DFT results

[HSE06] BaMgO8Si2Sr2 (#164): theoretical lowest direct bandgap = 6.91 eV
[HSE06] UH3CPO5 (P-1): theoretical lowest direct bandgap = 4.67 eV
[HSE06] KNdO8S2 (#12) (remark: 4f levels left out): theoretical lowest direct bandgap = 7.42 eV
[HSE06] Ba3SeO6 (R-3): theoretical lowest direct bandgap = 4.67 eV, theoretical band gap in the presence of spin-orbit coupling = 4.67 eV
[r2SCANh] AgGaMg2Te4 (#121): theoretical lowest direct bandgap = 2.29 eV, density ρ = 4.76 g/cm^3, signed distance to the hull of all other phases (positive above) = 12 meV/atom
[HSE06] BaSrTi2O6 (P4/mmm): theoretical lowest direct bandgap = 3.52 eV; vs experiment: BaSrTi2O6 (alloy, Pm-3m): smallest direct gap 3.96 eV (film, optical transmittance)
[HSE06] lanthanum oxytelluride (#139): theoretical lowest direct bandgap = 3.05 eV, theoretical band gap in the presence of spin-orbit coupling = 2.58 eV
[HSE06] Bi12TiO20 (I23): theoretical lowest direct bandgap = 3.90 eV, theoretical band gap in the presence of spin-orbit coupling = 3.17 eV; vs experiment: band gap 3.1 eV (sillenite, single crystal)
[r2SCAN+U] F24Mn16O3Te (#23): theoretical lowest direct bandgap = 2.72 eV, theoretical band gap in the presence of spin-orbit coupling = 2.68 eV
[r2SCAN+rVV10] monoclinic CdO6Sr2W: theoretical lowest direct bandgap = 3.69 eV
[HSE06] Be2GeP4Si (#82): theoretical lowest direct bandgap = 1.93 eV
[HSE06] Be2Lu2O7Si (#113): theoretical lowest direct bandgap = 6.83 eV
[HSE06] GeI8In2 (#12): theoretical lowest direct bandgap = 2.52 eV
[HSE06] Y3Ga5O12 (Ia-3d): theoretical lowest direct bandgap = 5.36 eV, theoretical band gap in the presence of spin-orbit coupling = 5.35 eV, density ρ = 5.79 g/cm^3, signed distance to the hull of all other phases (positive above) = -49 meV/atom; vs experiment: band gap 6.6 eV (garnet, 298 K), optical gap 5.93 eV (8 K, host exciton peak), density 5.79 g/cm³ (single crystal)
[HSE06] InLuO3 (#73): theoretical lowest direct bandgap = 3.60 eV, theoretical band gap in the presence of spin-orbit coupling = 3.60 eV, density ρ = 8.27 g/cm^3, signed distance to the hull of all other phases (positive above) = 27 meV/atom; vs experiment: InLuO3 (P63cm): density 8.3 g/cm³
[HSE06] Cu3VO4 (I-42m): theoretical lowest direct bandgap = 2.00 eV; vs experiment: optical gap 1.17 eV (roughly, at an unstated temperature, by diffuse reflectance, on a powder)